Calculated properties

When the (011) surface of TaNi2Pt [Pmn21] (no spin) is calculated with r2SCAN, the surface energy is 2.7 J m⁻².

We ran r2SCAN on BiAlCl4 [R3] and found that its volume is 40 Å3/atom.

When the (010) surface of RaTiO3 [Pbcm] is calculated with r2SCAN, the surface energy is 0.7 J m⁻².

We ran LDA on the Pd6Ac2Si(011) surface [Pmmn, no. 59] and found that its surface energy is 1.2 J m⁻².

When CuY2LiSe4 [Pmc21, no. 26] is calculated with DD-r2SCANH with spin-orbit coupling, the calculated band-gap energy is 2.7 eV.

When Pt3Au3Zn2Al4 [P-3m1] is calculated with revTPSS, the crystal density is 13.15 g/cm^3 and the DOS at the Fermi level is 0.23 per eV per atom.

We ran r2SCAN+rVV10 on the Ac2Pb2O7(001) surface [P21, no. 4] and found that its electron affinity χ from a semilocal functional is 4.66 eV and its semi-local DFT ionization potential (IP) is 5.64 eV.

When the CaB2C2(001) surface [P4/mbm, no. 127] (slab: large) is calculated with RPBE, the DFT (RPBE) adsorption energy for H* is -0.07 eV.

We ran r2SCAN+U on SnMn4Ca33O38 [R3, no. 146] and found that its volume is 14 Å3/atom.

We ran r2SCAN+rVV10 on IrSiTe [Pbca, no. 61] and found that its volume is 19 Å3/atom.

When SnNi2Te2 [P63/mmc, no. 194] is calculated with r2SCAN, the calculated band-gap energy is 0.0 eV.

When the PtPdSi2(011) surface [P21/m, no. 11] is calculated with r2SCAN (remark: on (011), next to Si), the r2SCAN dissociative adsorption energy of H2 (adjacent fragments) is -1.53 eV.

When LaCeO2 [C2/m] is calculated with r2SCAN, the formation energy from the elements is -3.0 eV per atom.

When Zr2O3 [P-4m2] is calculated with a learned potential, on slabs that it relaxed and DFT didn't, the weighted surface energy ⟨γ⟩ from the Wulff construction (slabs optimised with an ML potential, not with DFT) is 1.95 J m⁻², the surface area share of the dominant form in the equilibrium morphology (slabs relaxed by ML potential, not DFT) is 39 %, the equilibrium crystal shape (ECS) flatness (slabs relaxed by ML potential, not DFT) is 1.11, the elongation of the Wulff construction from slabs optimized with a machine learning interatomic potential but not with DFT is 1 and the equilibrium morphology sphericity (slabs optimised by ML potential, not by DFT) is 0.95.

When Bi14PdBr16 [P-1] is calculated with r2SCAN+rVV10, the crystal density is 6.70 g/cm^3, the energy relative to competing phases is 17 meV/atom and the atomisation energy per atom is 2.62 eV per atom.

When the Sc5CdLu5SiO18(1-10) surface [P1, no. 1] is calculated with r2SCAN, the surface energy is 1.3 J m⁻².

When Sn2Ti2N [R-3m, no. 166] is calculated with r2SCAN, the calculated band-gap energy is 0.0 eV.

We ran r2SCAN on byströmite (MgSb2O6) and found that its volume is 11 Å3/atom. In experiments on it, the volume is 10.97 Å³/atom (diffraction).

We ran r2SCAN on TaSnO4 [C2/c, no. 15] and found that its volume is 13 Å3/atom.

We ran r2SCAN on Pt2SrSi2 [P4/nmm, no. 129] and found that its rigidity modulus is 42 GPa and its Young's modulus is 114 GPa.

We ran r2SCAN on Pd3YS4 [Pm-3n, no. 223] and found that its calculated band-gap energy is 0.0 eV.

When NiZnNa2O4 [P4122, no. 91] is calculated with HSE06, the calculated band-gap energy is 2.5 eV.

We ran r2SCANh on RbGaH3 [P21/c] and found that its formation energy from the elements is -0.3 eV per atom.

When PtIrRh [P4/nmm, no. 129] is calculated with r2SCAN, the magnetic moment is 0.0 Bohr magnetons per atom.

When Fe3CoRh4 [P4/mmm] is calculated with r2SCAN, the rigidity modulus is 99 GPa and the Young's modulus is 257 GPa.

When Sc2TeS2 [R-3m, no. 166] is calculated with r2SCAN, the calculated band-gap energy is 1.4 eV.

When Mg2As2O7 [P21/c, no. 14] is calculated with LDA, the formation energy from the elements is -2.1 eV per atom.

We ran r2SCAN on PaAgO3 [Pnma, no. 62] and found that its rigidity modulus is 36 GPa and its Young's modulus is 98 GPa.

When Co9Ta2Hf [R-3m, no. 166] is calculated with r2SCAN, the formation energy from the elements is -0.1 eV per atom.

We ran r2SCAN on the (114) surface of PdAu7 [I4/mmm] and found that its surface energy is 1.0 J m⁻².

We ran r2SCAN on the ReAlZnO3N(001) surface [P-4m2, no. 115] and found that its surface energy is 1.5 J m⁻².

We ran r2SCAN on the (10-13) surface of SnGe2 [P-3m1] and found that its surface energy is 0.9 J m⁻².